Simulation summary

Calculations on the La-Au-Al compound LaAuAl₃ (I4mm, No. 107) with DFT-r2SCAN yield a lattice constant a of 4.371 Å and a lattice constant c of 10.88 Å. Measurements on LaAuAl3 (I4mm) find a = 4.366 Å (295 K).

Calculations on a (010)-oriented film of Ta-W compound TaW (~9 Å thick ({110} of the parent cubic lattice)) with PW91 yield a density of states within about 0.2 eV of the Fermi level of 0.789 states/eV per atom.

Calculations on a Cu_Mg center in HfMgSi₂O₇ (C2, No. 5) (on 1 of 4 sublattice sites) with DFT-PBE yield a substitution energy of 5.23 eV.

Calculations on a V_Pd⁰ center in platinum palladium silicide PtPdSi (I4̄m2, No. 119) (pure-element reservoirs, 24-atom supercell) with DFT-PBEsol yield a formation energy of 1.69 eV.

Calculations on FeCo4 (I4/mmm) with SevenNet-0 (machine-learned potential) yield a lowest optical phonon at the zone centre (negative if imaginary) of 107.2 cm⁻¹.

Calculations on a (100) slab of gallium aluminum phosphide GaAl₂P₃ (I4̄m2, No. 119) (t_film = 3.9 Å) with DFT-PBE yield an electron affinity of 3.67 eV.

Calculations on molybdenum digermanide (001) (Pnma, No. 62) (t_film = 8.5 Å) with optB86b-vdW yield a density of states within about 0.2 eV of the Fermi level of 0.502 states/eV per atom.

With DFT-PBE, we obtain for In substituting for Al (next to 8 Al and 4 Cu) in Al2Cu (P2/m) (1 in 24) a density of states within about 0.4 eV of the Fermi level of 0.313 states/eV per atom.

With DFT-r2SCAN, we obtain for a V_O⁰ center (next to 2 Hf and 1 Ti) in hafnium titanate (P2₁2₁2, No. 18) (pure-element reservoirs, 24-atom supercell) (remark: doubtful) a formation energy of 6.64 eV.

With DFT-PBEsol, we obtain for an In_Sn center (site 1 of 2) in a sheet of tantalum tin selenide TaSn₃Se₈ (on 1 of 6 sublattice sites) a density of states within about 0.4 eV of the Fermi level of 0.203 states/eV per atom.

Calculations on the (010) surface of Cs2KRbS6 (Cm) (11.4 Å film) with HSE06@PBE yield a calculated band gap of 2.53 eV.

Calculations on a (112̄0) slab of gallium aluminum nitride GaAlN₂ (P3m1, No. 156) (t_film = 7.9 Å) with PET-MAD-S 1.6 (machine-learned potential) yield a surface energy of 2.19 J/m².